Simulation summary

Within r2SCAN, the (100) surface of In3Ga2P5 (I-4m2) (4.1 Å film) is found to have an electron affinity of 3.9 eV.
the orthorhombic palladium monogermanide (010) surface (slab thickness = 3.6 Å) was studied in PBEsol, where its work function equals 4.8 eV.
Within PBEsol, Sb(Mn) in MnSe (manganese selenide) (R-3m, rhombohedral) (1 out of 14) is found to have a lattice constant a of 3.767 Å, a lattice constant c of 9.254 Å, a mean distance from the doped site to its 6 nearest neighbours of 2.805 Å and a change in volume per atom of 2.101 %.
Within r2SCAN, In substituting for Zr in cubic MnZrF6 (Fm-3m) (1 in 4) is found to have a net spin moment of the cell of 19 μB and a largest spin moment on one atom of 4.591 μB.
The (11-20) surface of cadmium zinc selenide CdZnSe2 (R3m, rhombohedral) (slab thickness = 8.4 Å) was studied in PET-OMat-S+D3(BJ) (machine-learned potential), where its surface energy equals 0.4 J/m2.
The (11-20) surface of Pb3C2Ge (P3m1) (4.0 Å film) was studied in PBEsol, where its electron affinity equals 4.2 eV.
Within LDA, Mo(W) in δ-tungsten mononitride (P-6m2, hexagonal) (doped with 5.56% molybdenum) is found to have a density of states within about 0.4 eV of the Fermi level of 0.503 states/eV per atom.
the aluminum tin oxide Al2SnO5 (Cmcm, orthorhombic) was studied in SevenNet-0 (machine-learned potential), where its shear modulus (Hill average) equals 73.26 GPa, its Young's modulus (Hill average) equals 190.5 GPa, its highest zone-centre vibration of the computed cell equals 822.9 cm⁻¹, its Poisson's ratio (Hill average) equals 0.300, its longitudinal speed of sound in a polycrystal equals 7.445 km/s and its transverse speed of sound in a polycrystal equals 3.978 km/s.
Within PW91, Na2Sb2Te3Se (Pm, monoclinic) is found to have a mean electron mass of 0.15 m_e.
Within WC, a sheet of GaSe is found to have a computed widest gap near the Fermi level of 2.208 eV and a computed gap between filled and empty levels of 2.208 eV.
Within SevenNet-0 (machine-learned potential), intermetallic Rh3Co2Ni (R32, rhombohedral) is found to have an energy of formation of 0.1 eV/atom.
Within PBE, a sheet of ZrSnS2Se2 is found to have an electron affinity of 6.2 eV.
The (0001) surface of α-quartz SiO2 (P3221) (9.1 Å film) was studied in PBE+D3(BJ), where its electron affinity equals 4.6 eV. Measurements on SiO2 (amorphous) find an electron affinity of 0.9 eV (298 K).
Within PBE+D3(BJ), CaZnBr4 (C2/m) is found to have a volume of 28 Å³/atom.
SnPbGe2Se4 (Pm, monoclinic) was studied in optB88-vdW (remark: doubtful: it includes the strain energy of another functional's geometry), where its energy of mixing from SnGeSe2 and PbGeSe2 in the P21/m structure equals 8.630 meV/atom.
intermetallic LiPdGa2 (Fm-3m, cubic) was studied in PBE, where its volume equals 15 Å³/atom. Measurements on it find a volume of 13.87 Å³/atom (diffraction).
Within PET-OMat-S (machine-learned potential), the intermetallic NiCuAl (11-20) surface (P3m1, trigonal) (slab thickness = 6.7 Å) is found to have a surface energy of 1.6 J/m2.
Within vdW-DF-cx, intermetallic RuNiAl2 (P4/mmm, tetragonal) (remark: doubtful: it includes the strain energy of another functional's geometry) is found to have an energy of formation of -0.7 eV/atom.
Within r2SCAN, the IrSbTe (100) surface (Pca21, orthorhombic) (slab thickness = 12.8 Å) is found to have a computed smallest direct gap of 0.499 eV.
A (100) film of BaIn4 (about 7 Å thick, with Al for the outermost In) was studied in PBEsol (remark: doubtful), where its density of states within about 0.2 eV of the Fermi level equals 0.808 states/eV per atom.
Within LDA, the Na4ZrCO6 (100) surface (C2, monoclinic) (slab thickness = 14.0 Å) is found to have a computed band gap of 2.9 eV.
Within HSEsol, the (11-20) surface of akimotoite (MgSiO3) (R-3) (4.7 Å film) is found to have an electron affinity of 2.2 eV.
P(S) (next to 2 Cd and 2 Zn) in cadmium zinc sulfide Cd2ZnS3 (Imm2, orthorhombic) (1 out of 15) was studied in r2SCAN, where its lattice constant a equals 4.029 Å, its lattice constant b equals 11.98 Å, its lattice constant c equals 5.800 Å, its mean distance from the doped site to its 4 nearest neighbours equals 2.459 Å and its change in volume per atom equals 0.235 %.
the gallium vanadium nitride Ga3V3N8 (Pm, monoclinic) was studied in PBEsol, where its lattice constant a equals 7.708 Å, its lattice constant b equals 3.185 Å and its lattice constant c equals 7.961 Å.